Calculated properties

Experimentally, ZrB2 (P6/mmm) has a density of 6.1 g/cm³ (theoretical density) and a = 3.17, c = 3.53 Å.
Task: estimate the DFT-PBEsol result for AlB2-type ZrB2.
Answer: ρ 6.199 g/cm³, average nearest-neighbor distance ⟨dNN⟩ 2.057 Å, a-axis lattice constant 3.155 Å, lattice parameter c 3.507 Å and mean Zr-site bond distance (CN = 12) 2.528 Å

Task: estimate the DFT-PBEsol result for AuCu2In (P3m1).
Answer: ρ 11.60 g/cm³, average nearest-neighbor distance ⟨dNN⟩ 2.598 Å, a-axis lattice constant 2.909 Å, lattice parameter c 8.576 Å and mean Cu-site bond distance (CN = 12) 2.753 Å

In the lab, ZnAl2Se4 (I-4) shows a density of 4.37 g/cm³ (direct experimental density, not x-ray) and a = 5.503, c = 10.9 Å (defect chalcopyrite, 298 K).
Task: estimate the DFT-PBEsol result for ZnAl2Se4 (I-4).
Answer: ρ 4.380 g/cm³, average nearest-neighbor distance ⟨dNN⟩ 2.414 Å, a-axis lattice constant 5.519 Å, lattice parameter c 10.83 Å and mean Al-site bond distance (CN = 4) 2.407 Å

Task: estimate the DFT-PBEsol result for Cd4Te3S (P-43m).
Answer: ρ 5.669 g/cm³, average nearest-neighbor distance ⟨dNN⟩ 2.659 Å, a-axis lattice constant 6.327 Å, average bond length from Te to its 4 closest atoms 2.798 Å and average bond length from S to its 4 closest atoms 2.576 Å

Q: What does DFT-PBEsol give for AsGaN2 (P-4m2)?
A: The ρ is 5.560 g/cm³, the average nearest-neighbor distance ⟨dNN⟩ is 2.012 Å, the a-axis lattice constant is 3.173 Å, the lattice parameter c is 10.24 Å and the mean As-site bond distance (CN = 4) is 2.141 Å.

Task: estimate the DFT-PBEsol result for CsK3Br4 (Pm-3m).
Answer: ρ 3.037 g/cm³, average nearest-neighbor distance ⟨dNN⟩ 3.390 Å, a-axis lattice constant 6.779 Å, average bond length from K to its 6 closest atoms 3.390 Å and average bond length from Cs to its 6 closest atoms 3.390 Å

When unstrained SrSe (Fm-3m) is measured, the density is 4.54 g/cm³.
Task: estimate the DFT-PBEsol result for rock-salt SrSe (Fm-3m) (uniaxial [001] strain of -0.75%).
Answer: ρ 4.680 g/cm³, average nearest-neighbor distance ⟨dNN⟩ 3.074 Å, min. Se–1NN distance 3.074 Å, maximum distance from Se to its first-shell neighbors 3.101 Å and mean lateral strain ε_lat 0.092 %

Measurements on LaAs (Fm-3m) find a = 6.14 Å (rock salt).
Q: What does DFT-r2SCAN give for B1 LaAs?
A: The ρ is 5.956 g/cm³, the average nearest-neighbor distance ⟨dNN⟩ is 3.101 Å, the a-axis lattice constant is 6.201 Å and the mean As-site bond distance (CN = 6) is 3.101 Å.

Q: What does DFT-PBEsol give for NbW3 (P4/mmm)?
A: The ρ is 16.66 g/cm³, the average nearest-neighbor distance ⟨dNN⟩ is 2.753 Å, the a-axis lattice constant is 4.498 Å, the lattice parameter c is 3.176 Å and the mean W-site bond distance (CN = 8) is 2.753 Å.

Q: What does DFT-PBEsol give for IrRhAl2 (P4/mmm) (periodic 1/1 multilayer)?
A: The ρ is 10.95 g/cm³, the average nearest-neighbor distance ⟨dNN⟩ is 2.576 Å, the a-axis lattice constant is 2.980 Å, the lattice parameter c is 5.965 Å, the average bond length from Ir to its 8 closest atoms is 2.592 Å and the average bond length from Rh to its 8 closest atoms is 2.571 Å.

Q: What does DFT-PBEsol give for Cu2RhAg (P3m1)?
A: The ρ is 10.50 g/cm³, the average nearest-neighbor distance ⟨dNN⟩ is 2.563 Å, the a-axis lattice constant is 2.672 Å, the lattice parameter c is 8.644 Å and the mean Cu-site bond distance (CN = 12) is 2.621 Å.

Experiment gives Ti2CGa (P63/mmc) a = 3.07, c = 13.52 Å (MAX phase).
Task: estimate the DFT-PBEsol result for MAX-phase Ti2CGa.
Answer: ρ 5.521 g/cm³, average nearest-neighbor distance ⟨dNN⟩ 2.271 Å, a-axis lattice constant 3.045 Å, lattice parameter c 13.29 Å and mean Ga-site bond distance (CN = 12) 2.927 Å

Experimentally, AlN (F-43m) has a = 4.38 Å (zincblende, metastable polytype). Experimentally, AlN (2H, P63mc) has a density of 3.26 g/cm³.
Q: What does DFT-PBEsol give for AlN (F-43m)?
A: The ρ is 3.247 g/cm³, the average nearest-neighbor distance ⟨dNN⟩ is 1.895 Å, the a-axis lattice constant is 4.377 Å and the mean N-site bond distance (CN = 4) is 1.895 Å.

Q: What does DFT-PBEsol give for SrCa3F8 (Pm-3m)?
A: The ρ is 3.561 g/cm³, the average nearest-neighbor distance ⟨dNN⟩ is 2.376 Å, the a-axis lattice constant is 5.516 Å, the average bond length from Ca to its 8 closest atoms is 2.370 Å and the average bond length from Sr to its 8 closest atoms is 2.446 Å.

Experimentally, unstrained Ag (cubic, Fm-3m) has a density of 10.49 g/cm³.
Q: What does DFT-PBEsol give for Ag (-0.75% equibiaxial strain in (001))?
A: The ρ is 10.79 g/cm³, the average nearest-neighbor distance ⟨dNN⟩ is 2.845 Å, the min. Ag–1NN distance is 2.845 Å, the maximum distance from Ag to its first-shell neighbors is 2.873 Å and the out-of-plane strain normal to (001) is 1.216 %.

When ScAg2In (Fm-3m) is measured, a = 6.72 Å.
Task: estimate the DFT-PBEsol result for Heusler ScAg2In.
Answer: ρ 8.372 g/cm³, average nearest-neighbor distance ⟨dNN⟩ 2.892 Å, a-axis lattice constant 6.679 Å and mean In-site bond distance (CN = 8) 2.892 Å

Measurements on unstrained GaSb (zincblende, F-43m) find a density of 5.613 g/cm³.
Q: What does DFT-PBEsol give for zinc-blende GaSb (F-43m) (+1.2% biaxial strain in the (001) plane)?
A: The ρ is 5.503 g/cm³, the average nearest-neighbor distance ⟨dNN⟩ is 2.658 Å, the min. Sb–1NN distance is 2.658 Å, the maximum distance from Sb to its first-shell neighbors is 2.658 Å and the out-of-plane strain normal to (001) is -1.131 %.

Task: estimate the DFT-PBEsol result for Cs2KLa3S6 (C2/m).
Answer: ρ 4.125 g/cm³, average nearest-neighbor distance ⟨dNN⟩ 3.011 Å, a-axis lattice constant 7.408 Å, lattice constant b 12.83 Å, lattice parameter c 8.125 Å and conventional unit cell angle β 107.7 degrees

Measurements on CoAs (Pnma) find a density of 8.22 g/cm³ (300 K).
Task: estimate the DFT-PBEsol result for NiAs-type CoAs.
Answer: ρ 8.404 g/cm³, average nearest-neighbor distance ⟨dNN⟩ 2.376 Å, a-axis lattice constant 3.513 Å, lattice parameter c 4.949 Å and mean Co-site bond distance (CN = 8) 2.401 Å

Q: What does DFT-PBEsol give for K3NaF4 (Pm-3m)?
A: The ρ is 2.586 g/cm³, the average nearest-neighbor distance ⟨dNN⟩ is 2.589 Å, the a-axis lattice constant is 5.179 Å, the average bond length from Na to its 6 closest atoms is 2.589 Å and the average bond length from K to its 6 closest atoms is 2.589 Å.

In the lab, LaI3 (orthorhombic, Cmcm) shows a density of 5.6 g/cm³ (298 K).
Q: What does DFT-r2SCAN give for LaI3 (Fm-3m)?
A: The ρ is 6.176 g/cm³, the average nearest-neighbor distance ⟨dNN⟩ is 3.567 Å, the a-axis lattice constant is 8.237 Å and the mean I-site bond distance (CN = 8) is 3.567 Å.

As measured, Ni3InN (Pm-3m) has a = 3.845 Å (powder diffraction).
Task: estimate the DFT-PBEsol result for Ni3InN (Pm-3m).
Answer: ρ 9.080 g/cm³, average nearest-neighbor distance ⟨dNN⟩ 2.068 Å, a-axis lattice constant 3.820 Å and mean Ni-site bond distance (CN = 2) 1.910 Å

In experiments on OsO2 (P42/mnm), the density is 11.38 g/cm³ (rutile, directly measured density) and a = 4.51, c = 3.19 Å (tetragonal).
Q: What does DFT-PBEsol give for rutile-type OsO2?
A: The ρ is 11.69 g/cm³, the average nearest-neighbor distance ⟨dNN⟩ is 1.945 Å, the a-axis lattice constant is 4.454 Å, the lattice parameter c is 3.181 Å and the mean Os-site bond distance (CN = 6) is 1.978 Å.

Experimentally, LiInGe (F-43m) has a = 6.304 Å (MgAgAs type).
Task: estimate the DFT-PBEsol result for half-Heusler LiInGe.
Answer: ρ 5.190 g/cm³, average nearest-neighbor distance ⟨dNN⟩ 2.723 Å, a-axis lattice constant 6.289 Å and mean Ge-site bond distance (CN = 8) 2.723 Å

Task: estimate the DFT-PBEsol result for GaAl2PSb2 (P3m1).
Answer: ρ 4.250 g/cm³, average nearest-neighbor distance ⟨dNN⟩ 2.510 Å, a-axis lattice constant 4.184 Å, lattice parameter c 10.26 Å and mean Sb-site bond distance (CN = 4) 2.615 Å

In experiments on LaPt2B2C (I4/mmm), a = 3.868 Å.
Q: What does DFT-PBEsol give for LaPt2B2C (I4/mmm)?
A: The ρ is 11.78 g/cm³, the average nearest-neighbor distance ⟨dNN⟩ is 1.951 Å, the a-axis lattice constant is 3.853 Å, the lattice parameter c is 10.69 Å and the mean Pt-site bond distance (CN = 4) is 2.262 Å.

Experimentally, Ba2N (R-3m) has a = 4.029, c = 22.425 Å (293 K).
Task: estimate the DFT-PBEsol result for Ba2N (R-3m).
Answer: ρ 4.812 g/cm³, average nearest-neighbor distance ⟨dNN⟩ 2.704 Å, a-axis lattice constant 3.921 Å, lattice parameter c 22.45 Å and mean Ba-site bond distance (CN = 3) 2.704 Å

Task: estimate the DFT-PBEsol result for YGaN2 (P3m1).
Answer: ρ 5.304 g/cm³, average nearest-neighbor distance ⟨dNN⟩ 2.019 Å, a-axis lattice constant 3.518 Å, lattice parameter c 5.452 Å and mean Y-site bond distance (CN = 4) 2.194 Å

Task: estimate the DFT-PBEsol result for Al2PN (P-4m2).
Answer: ρ 2.784 g/cm³, average nearest-neighbor distance ⟨dNN⟩ 2.058 Å, average bond length from P to its 4 closest atoms 2.291 Å and average bond length from N to its 4 closest atoms 1.981 Å

When unstrained KTaO3 (cubic perovskite, Pm-3m) is measured, the density is 7.022 g/cm³ (calculated from crystal structure).
Task: estimate the DFT-r2SCAN result for KTaO3 (Pm-3m) (+2% equibiaxial strain in (001)).
Answer: ρ 6.752 g/cm³, average nearest-neighbor distance ⟨dNN⟩ 2.178 Å, min. O–1NN distance 1.984 Å, maximum distance from O to its first-shell neighbors 2.038 Å and out-of-plane strain normal to (001) -0.689 %

Q: What does DFT-PBEsol give for TaAl (P4/mmm)?
A: The ρ is 10.54 g/cm³, the average nearest-neighbor distance ⟨dNN⟩ is 2.802 Å, the a-axis lattice constant is 2.802 Å, the lattice parameter c is 4.175 Å and the mean Ta-site bond distance (CN = 12) is 2.853 Å.

Experiment gives GaP (F-43m) a density of 4138 kg/m³ (zincblende, 298 K) and a = 5.451 Å (cubic, 300 K).
Q: What does DFT-PBEsol give for GaP?
A: The ρ is 4.165 g/cm³, the average nearest-neighbor distance ⟨dNN⟩ is 2.354 Å, the a-axis lattice constant is 5.435 Å and the mean Ga-site bond distance (CN = 4) is 2.354 Å.